## monoclinic K2Zr2S5 in C2/m, #12
r2SCAN+rVV10 results
density: 2.93 g/cm³
energy above competing phases: 3 meV/atom
cohesive energy: 5.00 eV/atom

## TiTaO4 in P2/c
r²SCAN results
remark: the magnetic order is undecided
net magnetic moment: 0.2 μB per atom

## monoclinic YCuTe2 in P2/m, #10
HSE06 results
computed band gap: 0.8 eV
observed: YCuTe2 (low-temperature trigonal, P-3m1): band gap = 0.6 eV (ceramic)

## hexagonal BaCdGe in P63/mmc, #194
r²SCAN results
density: 5.83 g/cm³
cohesive energy: 2.91 eV/atom
states at Fermi level: 0.09 per eV per atom

## Pd3As5Br21 in P-1
HSE06 results
computed least direct gap: 2.41 eV

## monoclinic Sr3NiRu2O9 in C2/c, #15
a study of an altermagnet's splitting in HSE06 (with r2SCAN's k-mesh correction) results
remark: from a coarse k-mesh
mean altermagnetic splitting in HSE06: 0.018 eV

## hexagonal Ta2BAs in P63/mmc, #194
PBE results
shear modulus: 132.8 GPa
Young's modulus: 327 GPa

## RbPaF6 in Cmme
DD-r2SCANH with spin-orbit coupling results
excess of the least direct gap over the band gap by DD-r2SCANH: 0.00 eV

## diamond-like BC5 in P3m1, #156
PBE results
formation energy: 0.3 eV per atom

## hexagonal Dy2Tl in P63/mmc, #194
PBE results
remark: 4f moments left out
net magnetic moment: 0.2 μB per atom

## AgHgAsS3 in Cc
r²SCAN results
volume: 23 Å³ per atom
observed: volume = 21.86 Å³/atom (diffraction)

## tetragonal Rb2AlHF4 in P4/mmm, #123
AFQMC on cohesion (against r2SCAN) results
correction by AFQMC to the cohesive energy: 0.00 eV per atom